DFT results

r²SCAN+SOC run on HfCuGe2 (P4/nmm) finished: calculated electronic band gap = 0.0 eV; vs experiment: band gap 0 eV (a metal, no gap)
PET-OMAD-S (machine-learned potential) run on MgCd2HgS4 (Pm, no. 6), neutral Mg-site vacancy, 32-atom simulation cell, with respect to the elemental phases finished: formation energy E_f = 5.4 eV
LDA run on NbRhCo2 (P4/mmm) (remark: doubtful: the cells may differ in a second way, such as a distortion that only some of them made, so their differences needn't come from the stated change) finished: mean density of states in a window of roughly ±0.4 eV centred on EF = 1.000 states/eV per atom
HSE12s run on KBe4As3 (P4/mmm, no. 123), neutral As-site vacancy (8-fold site), cell size N_atoms = 32 finished: calculated HOMO-LUMO gap = 0.000 eV, largest local spin magnetic moment μ_spin = 0.039 Bohr magnetons
BLYP run on Cu3InO6 (C2/m, no. 12), Au on the Cu site (4-fold site), 1 out of 9 finished: mean density of states in a window of roughly ±0.4 eV centred on EF = 0.654 states/eV per atom
r²SCAN run on ZrPbO4 (I41md), (110) surface, 4.9 Å film finished: E_surf = 1.2 J m-2
HSE06 run on MgZn2N2(10-11) (P-3m1, no. 164), film thickness 10.2 Å finished: calculated minimum direct band gap = 1.216 eV
PET-OMAD-S (machine-learned potential) run on SrCaCd2P3 (Cm, no. 8) finished: average volume per atom = 23 Å³ per atom
GGA-PBEsol run on Sc4PdZnGa2, (11-20) film, about 9 Å thick ({110} on the underlying cubic axes), with In for the outermost Ga finished: mean nearest-neighbor separation = 2.769 Å, thickness t measured between outermost atomic centres = 7.312 Å, first-neighbor distance from a substitutional site to the film's host atoms = 2.893 Å
HSE06 run on Ti3FeN(110) (Cmcm, no. 63), film thickness 8.6 Å finished: work function φ = 3.0 eV
MACE-MPA-0 (machine-learned potential) run on HfZr3N2 (Amm2), (010) surface, 7.6 Å film finished: E_surf = 1.9 J m-2
HSE06 run on Ba2LaRuO6 (R-3) (remark: not the ground state) finished: calculated max. energy gap near EF = 2.261 eV, calculated HOMO-LUMO gap = 2.261 eV, largest local spin magnetic moment μ_spin = 1.906 Bohr magnetons; vs experiment: Ba2LaRuO6 (P-1): ordered moment 1.96 μB (powder, for Ru, neutron diffraction)
WC run on TiMnSb (P4/nmm, no. 129) finished: mean density of states in a window of roughly ±0.2 eV centred on EF = 0.544 states/eV per atom, modulus of rigidity (Hill average) = 47.41 GPa, Young's modulus (Voigt–Reuss–Hill average) = 126.4 GPa, elastic stiffness coefficient c11 = 209.3 GPa, elastic stiffness coefficient c12 = 94.59 GPa, elastic stiffness coefficient c13 = 73.51 GPa
r²SCAN+D3(BJ)-ATM run on Ca2ZrO4(010) (Pbam, no. 55), film thickness 9.8 Å finished: electron affinity (EA) = 1.2 eV
r²SCAN run on CsRbCdSnTe4 (I222, no. 23) finished: electron effective mass m* = 0.39 m0
PET-MAD-S 1.6 (machine-learned potential) run on BaMo3Te3 (P63/m, no. 176) (remark: without LO-TO splitting) finished: maximum zone-center phonon frequency (no LO-TO splitting) = 236 cm-1